Calculated properties

r2SCAN predicts that Mg2ZnCoF8 (P-1) has an atomic volume of 11.1 A^3/atom. r2SCAN predicts that RaCrS2 (P4/nmm) has an atomic volume of 25.5 A^3/atom. When Sb2SeTe2 (R-3m) is measured, the volume is 30.32 Å³/atom (302 K, diffraction). HSE06+D3 predicts that Sb2SeTe2 (C2/m) has an atomic volume of 30.4 A^3/atom. r2SCAN predicts that BaMgAu2Cd (C2) has an atomic volume of 25.5 A^3/atom. When YNbO4 (C2/c) is measured, the volume is 12.36 Å³/atom (diffraction). SevenNet-0 (machine-learned potential) predicts that T-YNbO4 has an atomic volume of 12.8 A^3/atom. Experimentally, PuSb (Fm-3m) has a volume of 30.15 Å³/atom (diffraction). PET-OMat-S (machine-learned potential) gives rock salt PuSb an atomic volume of 30.6 A^3/atom. MACE-MPA-0 (machine-learned potential) gives Co2InAg3Cu4 (Amm2) an atomic volume of 14.6 A^3/atom. Experimentally, BaSO4 (Pnma) has a volume of 14.46 Å³/atom (diffraction). PBEsol gives BaSO4 (Pnma) an atomic volume of 14.2 A^3/atom. PET-OMAD-S (machine-learned potential) predicts that Ge5Si (P2_1) has an atomic volume of 19.7 A^3/atom. PBEsol predicts that Ti2Nb3N5 (C2/m) has an atomic volume of 10.0 A^3/atom. r2SCAN predicts that Ta2VW3 (P4/mmm) has an atomic volume of 16.0 A^3/atom. When CdCN2 (R-3m) is measured, the volume is 13.10 Å³/atom (diffraction). LDA predicts that CdCN2 (R-3m) has an atomic volume of 12.7 A^3/atom. optB88-vdW predicts that Ba2Mg2PbGe (Imma) has an atomic volume of 31.6 A^3/atom. MACE-MPA-0 (machine-learned potential) gives FeSn4 (P4/mcc) an atomic volume of 23.5 A^3/atom. PET-OMat-S+D3(BJ) (machine-learned potential) predicts that As2SeSBr2 (Pm) has an atomic volume of 25.7 A^3/atom. rVV10 gives ZrMoTe4 (Cm) an atomic volume of 28.6 A^3/atom. r2SCAN+D4 predicts that AgCu (P4/mmm) has an atomic volume of 14.2 A^3/atom. PBEsol gives Na2AgCl3 (I4/mmm) an atomic volume of 21.1 A^3/atom. HSE06 gives Sc2Mn2PbSi (Imma) an atomic volume of 20.1 A^3/atom. When LiSn (P2/m) is measured, the volume is 20.53 Å³/atom (diffraction). PBEsol predicts that β-LiSn (I4_1/amd) has an atomic volume of 20.5 A^3/atom. PET-MAD-S 1.6 (machine-learned potential) predicts that SrIn2I4 (C2/m) has an atomic volume of 43.9 A^3/atom. MACE-MPA-0 (machine-learned potential) predicts that Ti4Ru2Fe4Ir2Zn3Ga (Fmm2) has an atomic volume of 13.6 A^3/atom. PET-OMAD-S (machine-learned potential) predicts that SrZnCl4 (I4_1/a) has an atomic volume of 24.6 A^3/atom. PBEsol predicts that YbTl3 (Pm-3m) has an atomic volume of 26.0 A^3/atom.